rock-salt lead(II) selenide (space group Fm-3m, cubic) (-2% isotropic strain within the (001) plane) was studied in r2SCAN (remark: without LO-TO splitting), where its top optical phonon equals 62 cm⁻¹. In experiments on unstrained PbSe (NaCl type, Fm-3m), the zone-centre TO phonon is 44 cm⁻¹ (77 K).

MoSi2-type Al2Fe (space group I4/mmm, tetragonal) was studied in PET-OMat-S (machine-learned potential) (remark: without LO-TO splitting), where its top optical phonon equals 459 cm⁻¹.

Li3Cu (space group Pm-3m) was studied in PBEsol (remark: without LO-TO splitting), where its top optical phonon equals 429 cm⁻¹.

chalcopyrite silver gallium diselenide was studied in PBEsol (remark: without LO-TO splitting), where its top optical phonon equals 236 cm⁻¹. Experiment gives AgGaSe2 (I-42d) a highest zone-centre phonon of 254.8 cm⁻¹ (Raman scattering).

ordered InP0.5As0.5 (space group R3m, rhombohedral) was studied in MACE-MPA-0 (machine-learned potential) (remark: without LO-TO splitting), where its top optical phonon equals 290 cm⁻¹.

TlIn3Sb4 (space group P3m1) was studied in SevenNet-0 (machine-learned potential) (remark: without LO-TO splitting), where its top optical phonon equals 160 cm⁻¹.

Within r2SCAN, KLuS2 (space group R-3m) (-3% biaxial strain in the (10-10) plane) (remark: without LO-TO splitting) is found to have a top optical phonon of 297 cm⁻¹. Experiment gives unstrained KLuS2 (R-3m) a highest zone-centre phonon of 287 cm⁻¹ (single crystal, 300 K, Raman).

Within PET-MAD-S 1.6 (machine-learned potential), Al2C4Ta5Ti (space group P3m1, trigonal) (remark: without LO-TO splitting) is found to have a top optical phonon of 662 cm⁻¹.

Cl6TiZn (space group R-3, rhombohedral) was studied in PET-MAD-S 1.6 (machine-learned potential) (remark: without LO-TO splitting), where its top optical phonon equals 338 cm⁻¹.

Within PBEsol, NiAs-type niobium monosulfide (space group P63/mmc, hexagonal) (remark: without LO-TO splitting) is found to have a top optical phonon of 399 cm⁻¹.

Within PBEsol, tungsten phosphide (space group I41md, tetragonal) (remark: without LO-TO splitting) is found to have a top optical phonon of 450 cm⁻¹.

C2SiTi (space group R3m, rhombohedral) (+1.6% uniaxial deformation along [0001]) was studied in r2SCAN+D3(BJ)-ATM (remark: without LO-TO splitting), where its top optical phonon equals 756 cm⁻¹.

GeHfO8Si2 (space group C2, monoclinic) was studied in MACE-MPA-0+D3(BJ) (machine-learned potential) (remark: without LO-TO splitting), where its top optical phonon equals 1031 cm⁻¹.

GaN8Sc5Y2 (space group P4/mmm, tetragonal) (+1% isotropic strain within the (001) plane) was studied in PBEsol (remark: without LO-TO splitting), where its top optical phonon equals 644 cm⁻¹.

rock-salt silicon carbide (+1% isotropic strain within the (001) plane) was studied in non-SCC DFTB (tight binding) (remark: without LO-TO splitting), where its top optical phonon equals 866 cm⁻¹. In the lab, unstrained SiC (3-layer polytype, F-43m) shows a highest zone-centre phonon of 795 cm⁻¹ (Raman).

Within PBEsol, a sheet of GaBCO (remark: without LO-TO splitting) is found to have a top optical phonon of 1001 cm⁻¹.